DFT results

Q: What does PBEsol give for Sc2MnGa (space group P4/mmm)?
A: The V/N is 16.9 Å³ per atom.

Task: estimate the HSE06@PBE result for GaAl₃As₂P₂ (space group Pm, No. 6) (uniaxial strain ∥ [010]: -4.5%, transverse dimensions constant).
Answer: theoretical electronic band gap 1.68 eV

Task: estimate the SevenNet-0 (machine-learned potential) result for Rh₅Pt (space group P4/mmm, No. 123).
Answer: formation energy -0.01 eV atom⁻¹

Task: estimate the BEEF-vdW result for Lu2PN2 (space group I4/mmm).
Answer: theoretical electronic band gap 0.00 eV

Q: What does PBEsol give for Hf4VMoN4 (space group Cm)?
A: The formation energy is -1.42 eV atom⁻¹.

Task: estimate the PBEsol result for CrAu₂ (space group I4/mmm, No. 139) (+2.4% [001] uniaxial strain).
Answer: net magnetic moment μ 0.00 μB/atom

Task: estimate the MVS result for CoNi₇ (space group Fm-3m, No. 225) (-1% (001) biaxial strain).
Answer: net magnetic moment μ 0.91 μB/atom

Q: What does r2SCAN give for ZnAl4As4Te (space group R3m)?
A: The hole eff. mass (directional harmonic avg.) is 0.333 mₑ, the shear modulus (VRH average) is 40.01 GPa, the VRH-averaged elastic modulus E is 100.8 GPa, the elastic tensor component C11 is 131.7 GPa and the elastic tensor component C12 is 43.22 GPa.

Task: estimate the PET-OMat-S (machine-learned potential) result for stannite Cu2CdSnS4 (space group I-42m).
Answer: formation energy -0.42 eV atom⁻¹

Q: What does r2SCAN give for monoclinic digallium trisulfide (space group Cc, No. 9) (+2.4% (001) biaxial strain)?
A: The hole eff. mass (directional harmonic avg.) is 1.317 mₑ, the energy difference ΔE with respect to the unstrained lattice is 4.723 meV per atom and the mean in-plane stress (negative in compression) is 1.507 GPa.

Task: estimate the vdW-DF3-opt1 result for Mg₂Cd₂HgTe₅ (space group Cm, No. 8) (+2% (001) biaxial strain).
Answer: theoretical minimum vertical band gap 0.747 eV

Q: What does r2SCAN give for SrPbMgH6 (space group P3m1)?
A: The K_0 is 33 GPa.

Q: What does PBEsol give for uranium trisilicide (USi₃) (space group Pm-3m, No. 221)?
A: The V/N is 15.8 Å³ per atom.
Experiment gives it a volume of 16.44 Å³/atom (diffraction).

Q: What does MS2 give for WC-type niobium(III) nitride (+0.75% [1-100]/[0001] shear strain)?
A: The density of electronic states g(E) within roughly 0.2 eV on either side of the Fermi level is 0.092 states/eV per atom.

Task: estimate the r2SCAN result for Ag₂CdGeSe₃Te (space group Cm, No. 8) (+0.5% [100] uniaxial strain).
Answer: energy difference ΔE with respect to the unstrained lattice 0.089 meV per atom and uniaxial tensile stress (negative in compression) 0.225 GPa

Task: estimate the GFN1-xTB (tight binding) result for Nb₈V (space group I4/mmm, No. 139).
Answer: V/N 17.8 Å³ per atom

Task: estimate the LDA result for FeNi₂B (space group Pnma, No. 62).
Answer: density of electronic states g(E) within roughly 0.4 eV on either side of the Fermi level 0.814 states/eV per atom, spin polarization near E_F -48.00 % and largest local magnetic moment (spin contribution) 2.216 μ_B

Q: What does LDA give for CaRh₃Ge₂ (space group P6/mmm, No. 191) (remark: doubtful)?
A: The density of electronic states g(E) within roughly 0.2 eV on either side of the Fermi level is 0.314 states/eV per atom.

Q: What does r2SCAN+D3(BJ) give for LiYI₄ (space group P2/m, No. 10)?
A: The V/N is 37.1 Å³ per atom.

Task: estimate the r2SCAN result for BaIrGeO₆ (space group P312, No. 149) (-1% (0001) biaxial strain).
Answer: net magnetic moment μ 0.33 μB/atom

Task: estimate the HSE06 result for Cd4ZnSe5 (space group I-4) (-2.4% biaxial strain in the (001) plane).
Answer: V/N 27.2 Å³ per atom

Q: What does LDA give for SrFeRhAs₂ (space group C2, No. 5)?
A: The density of electronic states g(E) within roughly 0.4 eV on either side of the Fermi level is 0.540 states/eV per atom.

Q: What does LDA give for bismuth orthotantalate (BiTaO₄) (space group I4₁/amd, No. 141)?
A: The theoretical electronic band gap is 2.76 eV.
Measurements on BiTaO4 (P-1) find a band gap of 3.06 eV (powder, UV-vis diffuse reflectance).

Q: What does WC give for Ba₂CdSe₂F₂ (space group P-4m2, No. 115)?
A: The V/N is 24.4 Å³ per atom.